Simulation summary

Q: What does r2SCAN give for Li7Cu [C2/m]?
A: The mass density is 1.277 g/cm³, the mean nearest-neighbour distance is 2.750 Å, the lattice parameter b is 2.974 Å, the lattice parameter c is 10.05 Å, the β (conventional cell) is 104.5 deg and the minimum distance from Cu to any other atom is 2.586 Å.

Q: What does r2SCAN give for Al2ScBP4 [Imm2, orthorhombic]?
A: The mass density is 2.521 g/cm³, the mean nearest-neighbour distance is 2.198 Å, the lattice constant a is 3.816 Å, the lattice parameter b is 11.84 Å, the lattice parameter c is 6.811 Å and the average distance from the Sc site to its 5 nearest neighbors is 2.577 Å.

Task: estimate the HSE06 result for ordered Cd2Se0.5S0.5Po [Ama2, orthorhombic].
Answer: mass density 6.268 g/cm³, mean nearest-neighbour distance 2.661 Å, lattice constant a 9.034 Å, lattice parameter b 9.048 Å and lattice parameter c 12.69 Å

Task: estimate the r2SCAN result for Ga7Ti [Fm-3m, cubic].
Answer: mass density 6.714 g/cm³, mean nearest-neighbour distance 2.861 Å, lattice constant a 8.094 Å and average distance from the Ga site to its 12 nearest neighbors 2.861 Å

Q: What does r2SCAN give for ScHf3P4 [P3m1, trigonal]?
A: The mass density is 8.052 g/cm³, the mean nearest-neighbour distance is 2.601 Å, the lattice constant a is 3.670 Å, the lattice parameter c is 12.45 Å and the average distance from the Sc site to its 6 nearest neighbors is 2.654 Å.

Q: What does r2SCAN give for TaRu4Al3 [P4/mmm]?
A: The mass density is 9.955 g/cm³, the mean nearest-neighbour distance is 2.613 Å, the lattice constant a is 4.288 Å, the lattice parameter c is 6.043 Å and the average distance from the Ta site to its 8 nearest neighbors is 2.642 Å.

Task: estimate the r2SCAN result for CuNa2SbS4 [I-42m, tetragonal].
Answer: mass density 3.075 g/cm³, mean nearest-neighbour distance 2.432 Å, lattice constant a 5.469 Å, lattice parameter c 12.98 Å and average distance from the Na site to its 4 nearest neighbors 2.713 Å

Task: estimate the r2SCAN result for PtTi [P4/nmm, tetragonal].
Answer: mass density 12.46 g/cm³, mean nearest-neighbour distance 2.603 Å, lattice constant a 3.363 Å, lattice parameter c 5.722 Å and average distance from the Pt site to its 14 nearest neighbors 2.962 Å

Task: estimate the PBEsol result for AuSc2Ge3 [P3m1, trigonal].
Answer: mass density 7.827 g/cm³, mean nearest-neighbour distance 2.692 Å, lattice constant a 4.442 Å, lattice parameter c 6.267 Å and mean radius of the first coordination shell around the germanium site 2.848 Å

Q: What does PBEsol give for CuCo3O [Pm-3m, cubic]?
A: The mass density is 8.336 g/cm³, the mean nearest-neighbour distance is 2.009 Å, the lattice constant a is 3.710 Å and the average distance from the Co site to its 2 nearest neighbors is 1.855 Å.

Q: What does PBEsol give for ordered Zn0.2Hg0.8Se0.4Te0.6 [I-4m2, tetragonal]?
A: The mass density is 7.551 g/cm³, the mean nearest-neighbour distance is 2.683 Å, the lattice constant a is 4.444 Å, the lattice parameter c is 31.38 Å and the average distance from the Zn site to its 4 nearest neighbors is 2.648 Å.

Q: What does HSE06+D3 give for PtZrS4 [P-1, triclinic]?
A: The mass density is 5.344 g/cm³, the mean nearest-neighbour distance is 2.417 Å, the lattice constant a is 8.516 Å, the lattice parameter b is 8.624 Å and the lattice parameter c is 9.065 Å.

Q: What does PBEsol give for beta-CrPO4 (ferromagnetic (010) sheets with alternating magnetization)?
A: The mass density is 3.977 g/cm³ and the mean nearest-neighbour distance is 1.607 Å.

Task: estimate the PBEsol result for Cu7Rh [Fm-3m, cubic].
Answer: mass density 9.698 g/cm³, mean nearest-neighbour distance 2.550 Å, lattice constant a 7.212 Å and average distance from the Cu site to its 12 nearest neighbors 2.550 Å

As measured, Pt3Te4 (R-3m) has a = 3.99, c = 35.4 Å (trigonal layered mitrofanovite, single crystal, hexagonal setting, synchrotron X-ray diffraction).
Q: What does rev-vdW-DF2 give for mitrofanovite Pt3Te4?
A: The mass density is 10.97 g/cm³, the mean nearest-neighbour distance is 2.730 Å, the lattice constant a is 3.950 Å, the lattice parameter c is 36.82 Å and the average distance from the Pt site to its 6 nearest neighbors is 2.759 Å.

Q: What does r2SCAN give for Mo7Ir [Fm-3m, cubic]?
A: The mass density is 11.51 g/cm³, the mean nearest-neighbour distance is 2.803 Å, the lattice constant a is 7.929 Å and the average distance from the Mo site to its 12 nearest neighbors is 2.803 Å.

Task: estimate the r2SCAN result for Co4Ni [I4/mmm, tetragonal].
Answer: mass density 9.083 g/cm³, mean nearest-neighbour distance 2.473 Å, lattice constant a 2.475 Å, lattice parameter c 17.57 Å and average distance from the Co site to its 12 nearest neighbors 2.478 Å

Q: What does PBEsol give for SiZr3O8 [P-4m2, tetragonal]?
A: The mass density is 5.609 g/cm³, the mean nearest-neighbour distance is 1.988 Å, the lattice constant a is 3.476 Å, the lattice parameter c is 10.53 Å and the average distance from the Si site to its 4 nearest neighbors is 1.912 Å.

Q: What does r2SCAN give for Ga4Sb3N [Pm-3m, cubic]?
A: The mass density is 6.531 g/cm³, the mean nearest-neighbour distance is 2.755 Å, the lattice constant a is 5.511 Å and the average distance from the Sb site to its 6 nearest neighbors is 2.755 Å.

Task: estimate the r2SCAN result for Co5Mo [Cmmm, orthorhombic].
Answer: mass density 9.525 g/cm³, mean nearest-neighbour distance 2.466 Å, lattice constant a 3.522 Å, lattice parameter b 10.94 Å, lattice parameter c 3.535 Å and average distance from the Co site to its 12 nearest neighbors 2.518 Å

Task: estimate the HSE06+D3 result for He [Fm-3m, cubic] (under 4.5 GPa pressure).
Answer: mass density 0.806 g/cm³

Q: What does PBEsol give for In3Sn4 [C2/m]?
A: The mass density is 6.823 g/cm³, the mean nearest-neighbour distance is 3.045 Å, the lattice constant a is 7.772 Å, the lattice parameter b is 4.412 Å, the lattice parameter c is 11.93 Å and the β (conventional cell) is 102.9 deg.

Experimentally, Mn2P (phase not stated) has a density of 6.32 g/cm³ (hexagonal).
Q: What does r2SCAN give for Mn2P [I4/mcm, tetragonal]?
A: The mass density is 7.374 g/cm³, the mean nearest-neighbour distance is 2.264 Å, the lattice constant a is 5.137 Å, the lattice parameter c is 4.808 Å and the average distance from the Mn site to its 4 nearest neighbors is 2.264 Å.

Q: What does r2SCAN give for LiPtSr2 [R3m, rhombohedral]?
A: The mass density is 4.780 g/cm³, the mean nearest-neighbour distance is 2.882 Å, the lattice constant a is 4.404 Å, the lattice parameter c is 23.41 Å and the average distance from the Li site to its 3 nearest neighbors is 2.542 Å.

Task: estimate the r2SCAN result for SnPdZr6 [P3, trigonal].
Answer: mass density 7.512 g/cm³, mean nearest-neighbour distance 2.837 Å, lattice constant a 7.853 Å, lattice parameter c 9.592 Å and mean radius of the first coordination shell around the zirconium site 3.190 Å

Q: What does r2SCAN give for Sn3STe2 [Cm, monoclinic]?
A: The mass density is 5.838 g/cm³, the lattice constant a is 7.913 Å, the lattice parameter b is 4.370 Å, the lattice parameter c is 10.59 Å, the β (conventional cell) is 91.50 deg and the mean radius of the first coordination shell around the tin site is 3.117 Å.

Task: estimate the HSE06 result for ordered Sr0.5Ca0.5PbS2 [Imma, orthorhombic].
Answer: mass density 5.323 g/cm³, mean nearest-neighbour distance 2.937 Å, lattice constant a 8.385 Å, lattice parameter b 8.405 Å, lattice parameter c 11.87 Å and average distance from the S site to its 6 nearest neighbors 2.968 Å

Q: What does r2SCAN+D3(BJ) give for C6F4BrNO [P21]?
A: The mass density is 2.342 g/cm³, the mean nearest-neighbour distance is 1.360 Å, the lattice constant a is 7.903 Å, the lattice parameter b is 4.518 Å, the lattice parameter c is 10.43 Å and the β (conventional cell) is 100.8 deg.

Q: What does r2SCAN give for SbNi8CuSn2 [P3m1]?
A: The mass density is 9.684 g/cm³, the mean nearest-neighbour distance is 2.526 Å, the lattice constant a is 4.162 Å, the lattice parameter c is 10.20 Å and the average distance from the Sb site to its 8 nearest neighbors is 2.525 Å.

Q: What does r2SCAN+rVV10 give for ordered WSe1.6Te0.4 [P3m1, trigonal]?
A: The mass density is 9.137 g/cm³, the mean nearest-neighbour distance is 2.573 Å, the lattice constant a is 3.358 Å, the lattice parameter c is 33.61 Å and the average distance from the W site to its 6 nearest neighbors is 2.587 Å.

Q: What does HSE06 give for LiRb2AsF6 [Fm-3m, cubic] (-3.6% [001] uniaxial strain)?
A: The mass density is 4.068 g/cm³, the mean nearest-neighbour distance is 2.224 Å, the shortest bond length from As to its first coordination sphere is 2.058 Å, the first-shell As bond distance (max.) is 2.060 Å and the average Poisson strain is 1.742 %.

Task: estimate the r2SCAN result for Y2TaAs3O [Immm].
Answer: mass density 6.697 g/cm³, mean nearest-neighbour distance 2.468 Å, lattice constant a 3.906 Å, lattice parameter b 4.912 Å, lattice parameter c 15.49 Å and average distance from the As site to its 2 nearest neighbors 2.638 Å